* LiBaZn3As3 (R3m): HSE06 calculated least direct gap 1.11 eV
* K3TlAl4Te8 (Cc): HSE06 calculated least direct gap 2.59 eV, calculated band gap with spin-orbit coupling 2.49 eV
* SrGa2O4 (I-4): HSE06 calculated least direct gap 4.88 eV, density 4.50 g/cm³, energy above competing phases 62 meV/atom
* Rb2BeTiO4 (Cc): HSE06 calculated least direct gap 5.97 eV
* KBeBr3 (Immm): HSE06 calculated least direct gap 5.49 eV
* perovskite KMgF3 (Pm-3m): HSE06 calculated least direct gap 9.76 eV, density 3.11 g/cm³, energy above competing phases -18 meV/atom; vs measured: density 3.15 g/cm³ (perovskite)
* NaNbN2 (R-3m): HSE06 calculated least direct gap 2.27 eV, density 5.05 g/cm³
* LaBr3(ClO2)2 (P-1): HSE06 calculated least direct gap 2.33 eV
* Cs2Hf2O5 (C2/m): r2SCAN+rVV10 calculated least direct gap 4.53 eV
* LiTcO4 (Fd-3m): HSE06 calculated least direct gap 4.67 eV
* calcite-type AlBO3: HSE06 calculated least direct gap 8.05 eV
* KN3 (P2/m): HSE06 calculated least direct gap 5.02 eV
* LaCuZnAsP (P3m1): HSE06 calculated least direct gap 1.27 eV
* KNaAu2H6 (Cmme): HSE06 calculated least direct gap 1.82 eV
* CaTaVO6 (Cm): r2SCAN+rVV10 calculated least direct gap 2.83 eV
* ZnBe4S5 (C2): HSE06 calculated least direct gap 4.10 eV, density 2.84 g/cm³, energy above competing phases 22 meV/atom
* Rb2SiF6 (Fm-3m): r²SCAN calculated least direct gap 8.28 eV
* Li2MgTiO4 (C2): r²SCAN calculated least direct gap 2.64 eV
* LiBaInAs2 (P3m1): HSE06 calculated least direct gap 0.17 eV, density 5.06 g/cm³, energy above competing phases 27 meV/atom
* GaSbO4 (Pmc21): HSE06 calculated least direct gap 3.65 eV, density 6.04 g/cm³; vs measured: GaSbO4 (tetragonal, P42/mnm): density 6.57 g/cm³ (powder, from lattice parameters, X-ray density)
* YTiNbO6 (P21/m): HSE06 calculated least direct gap 4.48 eV
* Li2Cd3SiAs4 (I-42m): HSE06 calculated least direct gap 0.66 eV
* CsNaTl2Cl6 (R3): r2SCAN+rVV10 calculated least direct gap 2.50 eV
* KAuBr2 (I-42m): HSE06 calculated least direct gap 3.64 eV, calculated band gap with spin-orbit coupling 2.90 eV
* Ca3Ga2TiO8 (Pc): HSE06 calculated least direct gap 3.23 eV
* Rb4ZnBeO4 (I222): HSE06 calculated least direct gap 3.80 eV, density 4.41 g/cm³
* Mg3SbN (Pm-3m): r2SCAN+rVV10 calculated least direct gap 1.32 eV; vs measured: Mg3SbN (Pm-3m): smallest direct gap 1.3 eV (film, 295 K, optical absorption onset)
* Rb2I6BrCl (P1): r2SCAN+rVV10 calculated least direct gap 2.17 eV
* Sr2NbO3N (Cc): HSE06 calculated least direct gap 3.03 eV
* Mg2MnAs2 (P-3m1): HSE06 calculated least direct gap 1.82 eV
* CsYbBr3 (Pm-3m): HSE06 calculated least direct gap 2.99 eV
* half-Heusler LiCdAs: HSE06 calculated least direct gap 0.69 eV